Calculated properties

B19 WIr (+1.5% biaxial strain in the (100) plane) was studied in DFT-PBEsol, where its frequency of the lowest Γ-point optical mode (negative values denote imaginary frequencies) equals 100.8 cm-1. LaCu2Ga3 (P6/mmm) (+0.8% biaxial strain in the (10-10) plane) was studied in PET-OMat-S (machine-learned potential), where its frequency of the lowest Γ-point optical mode (negative values denote imaginary frequencies) equals 68.75 cm-1. Within DFT-PBEsol, WTiZrSnS8 (P-1) is found to have a bulk modulus K of 36 GPa. Sr3Fe2PbO9 (P-3m1) was studied in DFT-r2SCAN, where its V/N equals 12.5 Å3/atom. Ag7Sn (Fm-3m) (+1% biaxial strain in the (111) plane) was studied in DFT-HSE06 (remark: without LO-TO splitting), where its highest Γ-point phonon frequency equals 157 cm-1. Within TM, Ti2CuPdGa2 (P-6m2) is found to have a V/N of 14.6 Å3/atom. When AgAl (R-3m) is measured, the volume is 17.18 Å³/atom (diffraction). Within r2SCAN+SOC, AgAl (Cmme) is found to have a V/N of 16.4 Å3/atom. Within DFT-PBEsol, WPt3 (I4/mmm) is found to have a product of resistivity and electron mean free path in the ab plane of 7.893 10⁻¹⁶ Ω m² and a c-axis resistivity scaling figure of merit (ρ_0λ) of 14.46 10⁻¹⁶ Ω m². InB4P5 (R3m) was studied in PET-OMat-S (machine-learned potential) (remark: doubtful: the cell is unstable against strain in DFT), where its elastic stiffness constant C11 equals 242.6 GPa, its elastic stiffness constant C12 equals 51.89 GPa, its elastic stiffness constant C13 equals 11.83 GPa, its elastic stiffness constant C33 equals 101.0 GPa and its elastic stiffness constant C44 equals -33.90 GPa. Within SCAN+rVV10, MnRuNiAl (F-43m) (+2.25% uniaxial strain along [001], other dimensions held) is found to have a computed band-gap energy of 0.00 eV. In experiments on PdTe (kotulskite, nickeline type, P63/mmc), the density is 9.18 g/cm³. PdTe (P42/mmc) was studied in DFT-PBEsol, where its crystallographic density D_x equals 7.293 g/cc, its ⟨d_NN⟩ equals 2.598 angstrom, its lattice parameter a equals 4.029 angstrom, its c-axis length equals 6.564 angstrom and its average distance from the Pd site to its 4 nearest neighbors equals 2.598 angstrom. Within DFT-r2SCAN, SrTa2S4O2 (C2) is found to have a m_h* (harmonic average over directions) of 1.015 m0 and a largest normal-mode wavenumber at the simulation cell's Brillouin-zone center of 635.8 cm-1. HgAlSe (P-6m2) was studied in DFT (LDA), where its V/N equals 24.5 Å3/atom. HfV2S4Se2 (P-3m1) was studied in HSE06+D3(BJ), where its max. atomic spin moment m_s equals 1.216 Bohr magnetons. Au2GaAlSe4 (I-42m) was studied in DFT-r2SCAN, where its enthalpy of formation equals -0.44 eV/atom. Within DFT-r2SCAN, Ba2CdIn (Fm-3m) (on the lattice of Ba2ZnIn) is found to have a ⟨d_NN⟩ of 3.627 angstrom and an average distance from the Cd site to its 8 nearest neighbors of 3.627 angstrom. In the lab, InGaO3 (β-Ga2O3 type, C2/m) shows a band gap of 3.3 eV (approximate). Within HISS, InGaO3 (R32) is found to have a computed direct band gap of 4.563 eV. Within MS2, KAuH3 (I4/mmm) (remark: doubtful: it includes the strain energy of another functional's geometry) is found to have an enthalpy of formation of -0.14 eV/atom. Within DFT-HSE06, TaPd (P4/nmm) is found to have a computed band-gap energy of 0.00 eV. Within DFT-r2SCAN, V2S5 (C2/c) (on the lattice of Ta2S5) is found to have a ⟨d_NN⟩ of 2.180 angstrom and an average distance from the V site to its 6 nearest neighbors of 2.438 angstrom. Within RS-DDH, AsNO (P32) (on the lattice of PNO) is found to have a computed direct band gap of 5.285 eV. In experiments on K0.5Bi0.5TiO3 (alloy, P4mm), the optical gap is 3.01 eV (ceramic, direct-gap Tauc plot, UV-visible Tauc plot). Within RS-DDH, KBiTi2O6 (Pmm2) is found to have a computed band-gap energy of 4.84 eV. Within DFT-PBEsol, Ti2Hf3CN4 (P-6m2) is found to have a crystallographic density D_x of 10.46 g/cc, a ⟨d_NN⟩ of 2.229 angstrom, a lattice parameter a of 3.027 angstrom, a c-axis length of 13.98 angstrom and an average distance from the Hf site to its 6 nearest neighbors of 2.258 angstrom. YPdRhGe2 (I-4m2) was studied in DFT-PBEsol, where its elastic stiffness constant C33 equals 216.8 GPa, its elastic stiffness constant C44 equals 58.73 GPa, its isotropically averaged Drude plasma energy equals 3.682 eV, its ħω_p,ab equals 2.931 eV, its intraband plasma frequency ω_p (E ∥ c) equals 4.847 eV and its orientation-averaged ρλ product equals 16.37 10⁻¹⁶ Ω m². Ge2SSe (I41/amd) was studied in DFT-r2SCAN, where its V/N equals 20.9 Å3/atom. Within DFT-r2SCAN, Cd2HgZnTe4 (P3m1) (remark: without LO-TO splitting) is found to have a highest Γ-point phonon frequency of 179 cm-1. As measured, MnGeO3 (R-3) has an ordered moment of 4.6 μB (for Mn, at 4.2 K, by neutron diffraction, on a powder). ilmenite-type MnGeO3 (R-3) was studied in DFT-PBEsol, where its max. atomic spin moment m_s equals 4.137 Bohr magnetons. MgCdSnS3 (P3m1) (+0.5% biaxial strain in the (11-20) plane) was studied in DFT (LDA), where its V/N equals 20.2 Å3/atom. YRuGa (P-62m) was studied in DFT-r2SCAN, where its enthalpy of formation equals -0.55 eV/atom. CoNiHg2 (P4/mmm) was studied in TM (remark: not the ground state), where its net magnetic moment μ equals 0.39 μ_B/atom. Pt5GaP (P4/mmm) was studied in DFT-HSE06, where its V/N equals 15.0 Å3/atom. Ru2Al (P-3m1) was studied in DFT-r2SCAN (remark: not the ground state; doubtful: it includes the strain energy of another functional's geometry), where its enthalpy of formation equals -0.36 eV/atom.